First-principles data

Crystal & Space group & System & Method & Remark & Result & experiment \\
\hline
Tl$_{2}$CrF$_{6}$ (thallium chromium fluoride) & P$\bar{3}$m1 & - & PBEsol+SOC & - & density of states N(E) averaged over approximately E$_{F}$ ± 0.2 eV 0.766 states/eV per atom; max. atomic spin moment m$_{s}$ 1.943 μB; maximum absolute local orbital moment 0.090 μB & - \\
Mo$_{2}$As$_{3}$ (molybdenum arsenide) & C2/m & +0.8% (001) biaxial strain & r2SCAN+SOC & - & density of states N(E) averaged over approximately E$_{F}$ ± 0.2 eV 0.384 states/eV per atom & - \\
Cs$_{2}$RbNbOF$_{5}$ & I4mm & - & DFT-LDA & - & density of states N(E) averaged over approximately E$_{F}$ ± 0.2 eV 0.536 states/eV per atom & - \\
LuAgSi (lutetium silver silicide) & P$\bar{6}$2m & [1$\bar{1}$00], [11$\bar{2}$0] shear strain component = +3.38% & WC & - & density of states N(E) averaged over approximately E$_{F}$ ± 0.2 eV 0.153 states/eV per atom & - \\
Zr-Ti-V-Pd compound Zr$_{3}$Ti$_{2}$VPd$_{2}$ & C2 & - & HSE06 hybrid DFT & - & density of states N(E) averaged over approximately E$_{F}$ ± 0.2 eV 0.563 states/eV per atom & - \\
W-Ir-Ni compound WIrNi$_{4}$ & F$\bar{4}$3m & -1% (001) biaxial strain & LAK & - & density of states N(E) averaged over approximately E$_{F}$ ± 0.2 eV 1.011 states/eV per atom & - \\
Pb$_{4}$Ge$_{3}$Sn & Cmm2 & +2% (100) biaxial strain & optB86b-vdW & - & density of states N(E) averaged over approximately E$_{F}$ ± 0.2 eV 0.326 states/eV per atom & - \\
211 MAX phase vanadium aluminum carbide & - & +1.5% (10$\bar{1}$0) biaxial strain & r2SCAN meta-GGA & - & density of states N(E) averaged over approximately E$_{F}$ ± 0.2 eV 0.558 states/eV per atom; energy difference ΔE with respect to the unstrained lattice 6.419 meV atom⁻¹; avg. in-plane stress (+ = tension) 5.618 GPa & - \\
Zr-Ir-Ru compound Zr$_{2}$IrRu$_{3}$ & R$\bar{3}$m & (0001) biaxial strain, ε$_{∥}$ = +1.5%, ε$_{⊥}$ = 0 & optB88-vdW & doubtful: the average over energy may be far from the value at the Fermi level itself, and can even change the other way & density of states N(E) averaged over approximately E$_{F}$ ± 0.2 eV 1.190 states/eV per atom & - \\
Sr$_{2}$Ru$_{2}$CP$_{2}$ & C2/m & - & optB88-vdW & - & density of states N(E) averaged over approximately E$_{F}$ ± 0.2 eV 0.509 states/eV per atom & - \\
VMn2GaO6 & R3 & - & OFR2 & - & density of states N(E) averaged over approximately E$_{F}$ ± 0.2 eV 0.312 states/eV per atom; spin polarisation near the Fermi level 100 %; max. atomic spin moment m$_{s}$ 4.049 μB & - \\
TaAg$_{6}$Sb (tantalum silver antimonide) & P4/mmm & - & DFT (PBEsol) & - & density of states N(E) averaged over approximately E$_{F}$ ± 0.2 eV 0.762 states/eV per atom; VRH shear modulus G 23.61 GPa; Young's modulus (Voigt–Reuss–Hill average) 66.38 GPa; elastic stiffness c11 150.0 GPa; elastic stiffness c12 98.05 GPa; elastic stiffness c13 111.4 GPa & - \\
Mg-Sn-Al compound Mg$_{6}$SnAl & P4/mmm & +1.5% (100) biaxial strain & MVS & - & density of states N(E) averaged over approximately E$_{F}$ ± 0.2 eV 0.340 states/eV per atom & - \\
Au5Al & P4/mmm & +1.6% biaxial strain in the (001) plane, other dimensions held & r2SCAN meta-GGA & - & density of states N(E) averaged over approximately E$_{F}$ ± 0.2 eV 0.283 states/eV per atom; energy difference ΔE with respect to the unstrained lattice 6.928 meV atom⁻¹; avg. in-plane stress (+ = tension) 3.920 GPa & - \\
Ce-Pt-Au compound Ce$_{4}$Pt$_{3}$Au & Pmm2 & lattice parameters set to La$_{4}$Pt$_{3}$Au values & DFT-LDA & - & density of states N(E) averaged over approximately E$_{F}$ ± 0.2 eV 4.238 states/eV per atom; spin polarisation near the Fermi level 66.15 %; max. atomic spin moment m$_{s}$ 0.600 μB & - \\
CdMoN$_{2}$ (cadmium molybdenum nitride) & P6$_{3}$mc & -1.5% axial strain in the [0001] direction & r2SCAN meta-GGA & - & density of states N(E) averaged over approximately E$_{F}$ ± 0.2 eV 0.126 states/eV per atom; uniaxial stress (+ tensile, − compressive) -6.455 GPa & - \\
Co$_{3}$Si (cobalt silicide) & P6$_{3}$/mmc & +2% axial strain in the [0001] direction & BEEF-vdW & - & density of states N(E) averaged over approximately E$_{F}$ ± 0.2 eV 1.168 states/eV per atom; energy difference ΔE with respect to the unstrained lattice 4.956 meV atom⁻¹; uniaxial stress (+ tensile, − compressive) 7.673 GPa & - \\
Mo-Ru-Ag-Al compound Mo$_{3}$Ru$_{3}$AgAl & Pmm2 & [010], [001] shear strain component = +1.5% & WC & - & density of states N(E) averaged over approximately E$_{F}$ ± 0.2 eV 0.966 states/eV per atom & - \\
TiNb$_{3}$C$_{4}$ (titanium niobium carbide) & Pmm2 & lattice parameters set to TiNb$_{3}$B$_{4}$ values & r2SCAN+D3(BJ)-ATM & - & density of states N(E) averaged over approximately E$_{F}$ ± 0.2 eV 0.469 states/eV per atom & - \\
TiNiGe (titanium nickel germanide) & P$\bar{6}$2m & - & r2SCAN meta-GGA & - & density of states N(E) averaged over approximately E$_{F}$ ± 0.2 eV 0.598 states/eV per atom & - \\
HfTaVN$_{3}$ (hafnium tantalum vanadium nitride) & P3m1 & - & r2SCAN meta-GGA & - & density of states N(E) averaged over approximately E$_{F}$ ± 0.2 eV 0.574 states/eV per atom & - \\
YLu2Au3 & P4/mmm & - & DFT (PBEsol) & - & density of states N(E) averaged over approximately E$_{F}$ ± 0.2 eV 0.501 states/eV per atom & - \\
MnIr$_{2}$Ge (manganese iridium germanide) & Fm$\bar{3}$m & - & DFT (PBEsol) & - & density of states N(E) averaged over approximately E$_{F}$ ± 0.2 eV 0.577 states/eV per atom; mean Fermi velocity ⟨v$_{F}$⟩ 3.288 10⁵ m/s; spin polarisation near the Fermi level 15.30 %; max. atomic spin moment m$_{s}$ 3.605 μB & - \\
Rh-Au compound Rh$_{3}$Au & Cmmm & - & DFT (PBEsol) & - & density of states N(E) averaged over approximately E$_{F}$ ± 0.2 eV 1.646 states/eV per atom; mean Fermi velocity ⟨v$_{F}$⟩ 3.174 10⁵ m/s & - \\
HfTi$_{2}$Se$_{6}$ (hafnium titanium selenide) & C2/m & -0.8% (001) biaxial strain & v2-sregTM & - & density of states N(E) averaged over approximately E$_{F}$ ± 0.2 eV 0.100 states/eV per atom & - \\
Ti-V-Ni compound Ti$_{2}$VNi$_{3}$ & R$\bar{3}$m & - & MS2 & - & density of states N(E) averaged over approximately E$_{F}$ ± 0.2 eV 1.320 states/eV per atom & - \\
CaLa$_{2}$Se$_{3}$ (calcium lanthanum selenide) & P$\bar{3}$m1 & - & HSE06 hybrid DFT & - & density of states N(E) averaged over approximately E$_{F}$ ± 0.2 eV 0.296 states/eV per atom & - \\
FePd$_{2}$Se$_{2}$ (iron palladium selenide) & Ibam & -1.6% axial strain in the [010] direction & r2SCAN meta-GGA & - & density of states N(E) averaged over approximately E$_{F}$ ± 0.2 eV 0.560 states/eV per atom; spin polarisation near the Fermi level 3.77 %; max. atomic spin moment m$_{s}$ 2.799 μB & - \\
cubic strontium ferrate(IV) & - & -1% (001) biaxial strain & DFT (PBEsol) & - & density of states N(E) averaged over approximately E$_{F}$ ± 0.2 eV 0.226 states/eV per atom; spin polarisation near the Fermi level -31.23 %; max. atomic spin moment m$_{s}$ 2.764 μB; energy difference ΔE with respect to the unstrained lattice 2.641 meV atom⁻¹; avg. in-plane stress (+ = tension) -3.559 GPa & SrFeO3 (Pm-3m): ordered moment = 2.96 μB (for Fe, at 2 K, by neutron diffraction, on a single crystal) \\
NiAs-type NbS & P63/mmc & - & r2SCAN meta-GGA & - & density of states N(E) averaged over approximately E$_{F}$ ± 0.2 eV 0.660 states/eV per atom; mean Fermi velocity ⟨v$_{F}$⟩ 5.534 10⁵ m/s; VRH shear modulus G 105.3 GPa; Young's modulus (Voigt–Reuss–Hill average) 266.1 GPa; elastic stiffness c11 264.2 GPa; elastic stiffness c12 132.8 GPa & - \\
hexagonal close-packed ruthenium & - & - & r2SCAN+rVV10 & - & density of states N(E) averaged over approximately E$_{F}$ ± 0.2 eV 0.776 states/eV per atom; mean Fermi velocity ⟨v$_{F}$⟩ 6.742 10⁵ m/s & - \\
LuWF$_{6}$ (lutetium tungsten fluoride) & Fm$\bar{3}$m & - & mBEEF & - & density of states N(E) averaged over approximately E$_{F}$ ± 0.2 eV 1.761 states/eV per atom & - \\